Computed values

formula; symmetry; system; theory; remark; result; measured
Ga₃AlN₃P; Cm; under uniaxial strain of -3% in the [001] direction; PBEsol; -; "DOS within ~0.2 eV of E_F 0.012 states/eV per atom; energy difference ΔE with respect to the unstrained lattice 7.519 meV atom⁻¹; uniaxial stress (+ tensile, − compressive) -6.037 GPa"; -
intermetallic CoPd; R3̄m; under uniaxial strain of +2.25% in the [0001] direction; PET-OMat-S (machine-learned potential); -; average volume per atom 13.5 Å3/atom; -
CsLuC₂O₆; C2/c; -; PBEsol; -; calculated band gap E_g 4.30 eV; -
intermetallic La₅Sn₃; P6₃/mcm; -; PBEsol; -; DOS within ~0.4 eV of E_F 1.147 states/eV per atom; -
cesium vanadium sulfide (Cs₄V₂S₅); Cm; biaxially strained by -0.8% in the (010) plane; PBEsol; -; "distance from V to its farthest first-shell neighbor 2.176 Å; strain perpendicular to the (010) plane 0.499 %"; -
vacancy-ordered double perovskite Rb₂TeCl₆; -; -; r2SCAN; without LO-TO splitting; highest phonon wavenumber at q = 0 (without LO–TO splitting) 292 cm^-1; highest zone-centre phonon 300 cm⁻¹ (powder, Raman)
Pt2GeSi; P21/m; -; PBEsol; -; E_form -0.62 eV atom⁻¹; -
NbW₃Se₆Te₂; Pm; under uniaxial strain of +1.6% in the [010] direction; optB88-vdW; -; "energy difference ΔE with respect to the unstrained lattice 2.508 meV atom⁻¹; uniaxial stress (+ tensile, − compressive) 2.131 GPa"; -
ZrWMo2N4; P-3m1; -; PBE; -; average volume per atom 10.7 Å3/atom; -
zinc tin nitride (ZnSnN₂); R3m; biaxially strained by +1% in the (0001) plane; r2SCAN; -; "energy difference ΔE with respect to the unstrained lattice 2.619 meV atom⁻¹; average in-plane normal stress (+ tensile, − compressive) 3.213 GPa"; -
orthorhombic tridymite (SiO₂); C222₁; -; r²SCAN+rVV10; doubtful: it includes the strain energy of another functional's geometry; E_form -3.06 eV atom⁻¹; SiO2 (α): formation enthalpy -910.7 kJ/mol, or -3.146 eV/atom (single crystal, 298.15 K, calorimetry)
sodium antimonide (NaSb); P2₁/c; biaxially strained by -0.8% in the (100) plane; r2SCAN; -; "distance from Na to its farthest first-shell neighbor 3.593 Å; strain perpendicular to the (100) plane 0.495 %"; -
SnCdO2; Cm; -; rev-vdW-DF2; -; "lattice parameter a 4.750 Å; cell length b 4.635 Å; c lattice constant 11.37 Å; volumetric mass density 6.995 g/cm^3; mean NN distance 2.245 Å; conventional unit cell angle β 93.46 °"; -
TiSi3C4; P-4m2; +1.2% uniaxial strain along [001]; PBEsol; -; mean transverse normal strain -0.342 %; -
ordered Ga₀.₅Al₁.₅O₃; R3̄; biaxially strained by -2% in the (0001) plane; PBEsol; -; strain perpendicular to the (0001) plane 1.014 %; -
Ga₄AlBN₆; P3m1; -; PBEsol; -; m_e* 0.26 m₀; -
ordered MoS₁.₂₅Se₀.₇₅; Pm; biaxially strained by -1.6% in the (001) plane; HSE06@PBE; -; calculated band gap E_g 1.25 eV; -
TbEu2Co3Pb; Cmcm; -; PBE+U; -; average volume per atom 23.2 Å3/atom; -
ordered In₀.₅Ga₀.₅AlSe₃; R3; -; SevenNet-l3i5 (machine-learned potential); -; E_form -0.57 eV atom⁻¹; -
intermetallic Hf₄Zr₃Mn; Pmm2; +2.25% shear, axes [001] and [010]; BLYP; -; "DOS within ~0.2 eV of E_F 1.007 states/eV per atom; spin polarisation in the vicinity of the Fermi level 6.64 %; maximum local spin moment 3.284 μB"; -
PtNi₂GeSi₂; Pmm2; -; PBEsol; -; softest optical mode frequency at q = 0 (negative if unstable) 56.07 cm^-1; -
nickel tin antimonide (NiSn₈Sb); C222; -; LDA; doubtful; DOS within ~0.2 eV of E_F 0.514 states/eV per atom; -
ScBiGa2O6; R3; -; PBE; -; "elastic tensor component C13 70.87 GPa; elastic tensor component C33 184.5 GPa; elastic tensor component C44 52.09 GPa; Hill-averaged Poisson ratio 0.309; longitudinal sound velocity v_l (polycrystalline) 5.565 km s⁻¹; speed of sound (shear waves, polycrystal) 2.926 km s⁻¹"; -
ordered Cd₀.₇₅Zn₀.₂₅Se; P3m1; -; PET-MAD-S 1.6 (machine-learned potential); -; average volume per atom 27.3 Å3/atom; -